Computed values

Q: What does HSE06 give for CuY (Cmcm) (in the unit cell of YAu)?
A: The DOS within ~0.2 eV of EF is 0.625 states/eV per atom, the mean carrier speed at the Fermi energy is 3.173 10⁵ m/s, the G_Hill is 15.08 GPa, the isotropic Young's modulus in the Voigt–Reuss–Hill (VRH) scheme is 40.53 GPa, the ν_VRH is 0.344 and the longitudinal sound velocity vl (polycrystalline) is 3.459 km/s.
Experiment gives unstrained CuY (Pm-3m) a Poisson's ratio of 0.3 (from measured elastic constants).

Q: What does TASK give for Ni2TiSi6 (Immm) (biaxially strained by +2% in the (010) plane)?
A: The DOS within ~0.2 eV of EF is 0.408 states/eV per atom.

Task: estimate the r2SCAN-L result for Sn2MoHfS8 (C2/m) (biaxially strained by +1.6% in the (001) plane).
Answer: DOS within ~0.4 eV of EF 0.462 states/eV per atom

Q: What does HISS give for VTi3Te6 (R-3)?
A: The magnetization M is 0.50 μB/atom.

Q: What does PBEsol+SOC give for Ir4MnCe2As3 (P-4m2) (remark: not the ground state)?
A: The magnetization M is 0.24 μB/atom.

Task: estimate the r2SCAN result for Ga5Sb3Se3 (Pmm2).
Answer: mass density 5.098 g/cm3, mean nearest-neighbour distance 2.478 Å, cell parameter a 4.166 Å, lattice parameter b 12.42 Å, length of lattice vector c 5.984 Å and average Sb-site bond length (4 nearest neighbors) 2.629 Å

Q: What does HLE16 give for Na4TeO5 (I4) (biaxially strained by +1% in the (110) plane)?
A: The me* is 0.97 mₑ.

Q: What does HSE06 give for AlScAgLiSe4 (C2)?
A: The cell parameter a is 8.476 Å, the lattice parameter b is 11.36 Å, the length of lattice vector c is 5.987 Å, the mass density is 4.094 g/cm3 and the mean nearest-neighbour distance is 2.473 Å.